rigid-ion Morse (force field) predicts that CaO₆Sc₂Zr in No. 146 has a lowest Γ-point phonon frequency excluding acoustic modes (imaginary reported as negative) of 210.8 cm^-1. GGA-PBEsol gives NiSi₂Ti in No. 123 a density of states N(E) averaged over approximately EF ± 0.2 eV of 0.477 states/eV per atom and a mean Fermi speed of 4.077 10⁵ m/s. PBE+D3(BJ) predicts that BiC₂Nb in No. 160 has a calculated density of 7.377 g/cm3, an average distance from each atom to its closest neighbor of 2.121 angstrom, an a of 3.463 angstrom, a lattice constant c of 21.19 angstrom and an average distance from the Nb site to its 4 nearest neighbors of 2.059 angstrom. GGA-PBE predicts that La3FeAl2O9 in P-3m1 has an a of 5.464 angstrom, a lattice constant c of 6.700 angstrom, a calculated density of 6.428 g/cm3, an average distance from each atom to its closest neighbor of 2.071 angstrom, a distance from iron to the closest atom in its first coordination shell of 1.994 angstrom and a maximum first-shell bond length around iron of 1.994 angstrom. HSE06@PBE gives HfO₈Si₂Sn in No. 47 (at the lattice parameters of SnGeSi₂O₈) a calculated lowest direct band-gap energy E_dir of 3.930 eV. MS2 gives thorium monocarbide (ThC) in No. 225 (at the lattice parameters of ThN) a density of states N(E) averaged over approximately EF ± 0.2 eV of 0.566 states/eV per atom and a mean Fermi speed of 5.626 10⁵ m/s. PBE+D3(BJ) predicts that GeN₈Si₂Sn₃ in No. 6 (+1.6% (010) biaxial strain) has an elastic strain energy of 6.725 meV per atom and a ⟨σ∥⟩ (tension positive) of 4.673 GPa. GGA-PBEsol gives Al₂As₃BGaN in No. 38 (at the lattice parameters of Al₂GaBNP₃) an average distance from each atom to its closest neighbor of 1.959 angstrom and a first-shell ⟨d⟩ at the As site of 2.034 angstrom. PBE+D3(BJ) gives AsCl₂Fe₄P in No. 99 (antiferromagnetic order between adjacent (100) planes) a density of states N(E) averaged over approximately EF ± 0.4 eV of 0.857 states/eV per atom, an electron spin polarization in an energy window around EF of -5.57 %, a maximum site-projected spin moment of 1.982 Bohr magnetons and a ΔE relative to the FM-initialized calculation of 113.4 meV per Fe atom. GGA-PBEsol predicts that a nanosheet of SeTeZr (uniaxially strained in-plane by +1.6%, normal to a shortest lattice vector) has a workfunction of 4.96 eV. SevenNet-0+D3(BJ) (machine-learned potential) predicts that half-Heusler titanium nickel tin in No. 216 (+1.5% (001) biaxial strain) (remark: without LO-TO splitting) has a highest-frequency Γ mode without LO–TO splitting of 216 cm^-1. When unstrained TiNiSn (F-43m) is measured, the highest zone-centre phonon is 255 cm⁻¹ (Raman spectroscopy). HSE06@PBE predicts that a nanosheet of S₇SeSn₄ (remark: doubtful) has an IP of 7.04 eV. r²SCAN predicts that SeTe₂Zn₃ in No. 156 (-2% (0001) biaxial strain) has a lattice strain Δd/d0 of the (0001) planes of 1.073 %. r²SCAN gives HfO₈Si₂Zr in No. 119 (-4.5% (110) biaxial strain) a calculated lowest direct band-gap energy E_dir of 5.540 eV. PBE+U gives CaFe₂O₈Si₂ in No. 165 a maximum site-projected spin moment of 4.260 Bohr magnetons. GGA-PBEsol gives LaN₂OTa in No. 69 a mean atomic volume of 12.9 Å3/atom. GGA-PBE predicts that Au₆HgSn in No. 166 has a density of states N(E) averaged over approximately EF ± 0.2 eV of 0.276 states/eV per atom. PBE+D3(BJ) predicts that Sb2Te3 in C2/m has a mean atomic volume of 30.8 Å3/atom. In experiments on Sb2Te3 (R-3m), the volume is 31.97 Å³/atom (302 K, diffraction). GGA-PBE gives N₃Nb₂Ta in No. 164 (at a pressure of 5 GPa) a mean atomic volume of 10.6 Å3/atom. PET-OMAD-S (machine-learned potential) gives La2NP in R-3m (-0.5% biaxial strain in the (0001) plane) an elastic strain energy of 0.336 meV per atom and a ⟨σ∥⟩ (tension positive) of -0.498 GPa. r²SCAN gives AlAs₃Ga₅P₃ in No. 8 a calculated lowest direct band-gap energy E_dir of 1.547 eV. GGA-PBE gives GeSi₂Sn in No. 156 (+2% (0001) biaxial strain) (remark: without LO-TO splitting) a highest-frequency Γ mode without LO–TO splitting of 361 cm^-1. GGA-PBE predicts that Na2ReMoO6 in R-3 has a calculated density of 6.025 g/cm3, an average distance from each atom to its closest neighbor of 2.075 angstrom, an a of 5.487 angstrom, a lattice constant c of 13.45 angstrom and an average distance from the Na site to its 3 nearest neighbors of 2.634 angstrom. GW (G0W0@PBE) predicts that Pb2SSe in P4/nmm has a calculated lowest direct band-gap energy E_dir of 0.710 eV. In experiments on PbS0.5Se0.5 (alloy, Fm-3m), the band gap is 0.33 eV (300 K).